{"formula": "trigonal barium nickel tantalum oxide Ba3NiTa2O9", "sg": "P-3m1, No. 164", "xc": "r2SCAN+D3", "unit-cell edge length a [angstrom]": 5.740, "lattice parameter c [angstrom]": 7.062, "measured": "a = 5.755, c = 7.075 Å (diffraction)"}